First-principles data

[LDA (VWN)] cubic Ti₂RuRh (Fm3̄m): density of electronic states g(E) within roughly 0.2 eV on either side of the Fermi level = 0.946 states/eV per atom, mean magnitude of the group velocity on the Fermi surface = 3.182 10⁵ m/s
[rSCAN] Zr3FeO (Pm-3m) (remark: not the ground state): density of electronic states g(E) within roughly 0.2 eV on either side of the Fermi level = 0.801 states/eV per atom, spin polarization near EF = -24.99 %, maximum atom-resolved spin moment = 3.031 Bohr magnetons
[MS-PBEl] orthorhombic TiNbAl₄ (Amm2): density of electronic states g(E) within roughly 0.2 eV on either side of the Fermi level = 0.408 states/eV per atom
[r²SCAN+D3(BJ)] Zr2SSeTe2 (P3m1), on the lattice of Mo2SSeTe2: density of electronic states g(E) within roughly 0.2 eV on either side of the Fermi level = 0.814 states/eV per atom
[DFT-r2SCAN] CaPtPb2O6 (Cmmm), +3% uniaxial strain along [100] (remark: doubtful: the average over energy may be far from the value at the Fermi level itself, and can even change the other way): density of electronic states g(E) within roughly 0.2 eV on either side of the Fermi level = 0.171 states/eV per atom
[BLYP] trigonal WTiSi₂C₄ (P3m1) (remark: doubtful: the average over energy may be far from the value at the Fermi level itself, and can even change the other way): density of electronic states g(E) within roughly 0.2 eV on either side of the Fermi level = 0.321 states/eV per atom
[DFT-HSE06] tetragonal VMo₅Ge₂ (P4̄m2), lattice fixed to that of TiMo₅Ge₂: density of electronic states g(E) within roughly 0.2 eV on either side of the Fermi level = 0.406 states/eV per atom
[HSE06+D3(BJ)] trigonal HfZrSe₂Te₂ (P3̄m1), +1% (0001) biaxial strain: density of electronic states g(E) within roughly 0.2 eV on either side of the Fermi level = 0.170 states/eV per atom, strain-induced change in total energy = 2.067 meV/atom, average in-plane normal stress (+ tensile, − compressive) = 1.017 GPa
[HSE12s] trigonal ZrTi₃O₂S₂ (P3m1): density of electronic states g(E) within roughly 0.2 eV on either side of the Fermi level = 0.527 states/eV per atom
[HSE12s] tetragonal W₃MoRu₂ (P4/mmm), lattice fixed to that of Nb₃MoRu₂: density of electronic states g(E) within roughly 0.2 eV on either side of the Fermi level = 0.899 states/eV per atom
[DFT-PBEsol] tetragonal Ti₃Cu₄ (I4/mmm), -1% (001) biaxial strain: density of electronic states g(E) within roughly 0.2 eV on either side of the Fermi level = 0.528 states/eV per atom, spin polarization near EF = 2.09 %, maximum atom-resolved spin moment = 0.265 Bohr magnetons, strain-induced change in total energy = 1.870 meV/atom, average in-plane normal stress (+ tensile, − compressive) = -2.141 GPa; vs experiment: unstrained Ti3Cu4 (I4/mmm): ordered moment 0.17 μB (single crystal, for Ti, 5 K, single-crystal neutron diffraction)
[BEEF-vdW] Ba3PdAs4 (Immm): density of electronic states g(E) within roughly 0.2 eV on either side of the Fermi level = 0.325 states/eV per atom
[r²SCAN+SOC] trigonal Y₂HfP₃ (P3̄m1): density of electronic states g(E) within roughly 0.2 eV on either side of the Fermi level = 0.243 states/eV per atom
[mBEEF] monoclinic Y₂Fe₂CSi₂ (C2/m), pressure: 6 GPa: density of electronic states g(E) within roughly 0.2 eV on either side of the Fermi level = 0.421 states/eV per atom
[DFT (LDA)] NiTe (R-3m), -2% uniaxial strain along [1-100]: density of electronic states g(E) within roughly 0.2 eV on either side of the Fermi level = 0.663 states/eV per atom, mean magnitude of the group velocity on the Fermi surface = 5.121 10⁵ m/s
[rVV10] monoclinic In₂Sb₂SeSTe₄ (P2/m): density of electronic states g(E) within roughly 0.2 eV on either side of the Fermi level = 0.354 states/eV per atom, Voigt–Reuss–Hill shear modulus = 14.87 GPa, Young's modulus E in the Hill approximation = 39.20 GPa, Voigt-Reuss-Hill Poisson ratio ν_VRH = 0.318
[HISS] tetragonal Zr₂AgAl₂ (P4/mbm): density of electronic states g(E) within roughly 0.2 eV on either side of the Fermi level = 0.287 states/eV per atom
[DFT-PBEsol] orthorhombic Ir₅Pt (Cmmm), +1% (001) biaxial strain: density of electronic states g(E) within roughly 0.2 eV on either side of the Fermi level = 1.014 states/eV per atom, strain-induced change in total energy = 5.462 meV/atom, average in-plane normal stress (+ tensile, − compressive) = 5.953 GPa
[MS-B86bl] tetragonal Zr₂TiAu (P4₂/mmc): density of electronic states g(E) within roughly 0.2 eV on either side of the Fermi level = 1.010 states/eV per atom
[SCAN] trigonal Zr₃W₂AlC₂ (P3m1): density of electronic states g(E) within roughly 0.2 eV on either side of the Fermi level = 0.681 states/eV per atom
[LDA+SOC] gupeiite (triiron silicide), uniaxial [001] strain of -0.8%: density of electronic states g(E) within roughly 0.2 eV on either side of the Fermi level = 0.977 states/eV per atom, maximum atom-resolved spin moment = 2.425 Bohr magnetons, maximum on-site orbital magnetic moment (absolute value) = 0.050 Bohr magnetons; vs experiment: unstrained Fe3Si (Cu2MnAl type, Fm-3m): ordered moment 2.15 μB (for Fe, Fe II site)
[LAK] tetragonal Ca₂Sn₂GeP (P4mm): density of electronic states g(E) within roughly 0.2 eV on either side of the Fermi level = 0.330 states/eV per atom
[r²SCAN+rVV10] HfTiSe2Te2 (Pm), +1% biaxial strain in the (100) plane: density of electronic states g(E) within roughly 0.2 eV on either side of the Fermi level = 0.281 states/eV per atom, strain-induced change in total energy = 1.805 meV/atom, average in-plane normal stress (+ tensile, − compressive) = 1.136 GPa
[r²SCAN-L] tetragonal Ca₂CdIn (P4/mmm): density of electronic states g(E) within roughly 0.2 eV on either side of the Fermi level = 0.548 states/eV per atom, mean magnitude of the group velocity on the Fermi surface = 6.015 10⁵ m/s